First-principles data

Calculations on BaSrZrTiO6 in Pmmm with MACE-MPA-0+D3(BJ) (machine-learned potential) (remark: doubtful: the cell and its end members may not have kept one structure) yield an energy of mixing ΔE$_{mix}$ (reference states: Ba$_2$ZrTiO$_6$ and Sr$_2$ZrTiO$_6$, both in space group P4/mmm) of 2.574 meV/atom. With r2SCAN, we obtain for NaNbO$_3$ in Pm$\bar{3}$m a calculated electronic band gap of 2.15 eV. Measurements on it find an optical gap of 3.29 eV (cubic, powder, polymerised gel synthesis, UV-visible absorption). With HSE06@PBE, we obtain for a PbSiO$_4$(100) slab in Pmn2$_1$ (slab thickness = 6.0 Å) a calculated electronic band gap of 1.75 eV. Calculations on a sheet of Zr2S3Se with r2SCAN (remark: doubtful) yield a VBM depth below vacuum of 6.33 eV. With optB88-vdW, we obtain for a (111)-cut slab of CoSi$_2$ (≈9 Å thick, Si → V substitution at the outermost Si sites) a D(E) averaged from about 0.2 eV below to about 0.2 eV above E$_F$ of 0.474 states/eV per atom. Calculations on a (001)-cut slab of NiSi (≈8 Å thick, Si → Ge substitution at the outermost Si sites) with LDA (remark: doubtful) yield a D(E) averaged from about 0.2 eV below to about 0.2 eV above E$_F$ of 0.407 states/eV per atom. Calculations on the (100) surface of LiFeAs in P4/nmm (5.7 Å film) with PBEsol yield a total magnetic moment per atom of 0.54 μB/atom. With vdW-DF2, we obtain for TiVO$_4$ in Cmmm a D(E) averaged from about 0.2 eV below to about 0.2 eV above E$_F$ of 0.486 states/eV per atom, a DOS spin polarization near E$_F$ of 99.94 % and a maximum local spin moment of 0.942 Bohr magnetons. With PBEsol, we obtain for ScInN$_2$ in P3m1 a volume per atom of 14.9 Å³/atom. Calculations on Ga$_2$AlAsSb$_2$ in Imm2 with MACE-MPA-0 (machine-learned potential) yield a min. optical phonon freq. at Γ (imag. as negative) of 55.15 cm-1. With PBE, we obtain for the (11-20) surface of ScAl2P3 in P-6m2 (3.6 Å film) (remark: doubtful: it includes the strain energy of another functional's geometry) a surface formation energy of 0.58 J/m2. With r2SCAN, we obtain for a 2D slab of 3R-WS$_2$ (2-layer stack) a calculated electronic band gap of 1.50 eV. Experiment gives WS2 (R3m) a band gap of 2.38 eV (nanostructure, 1 layer, 295 K, scanning tunnelling spectroscopy).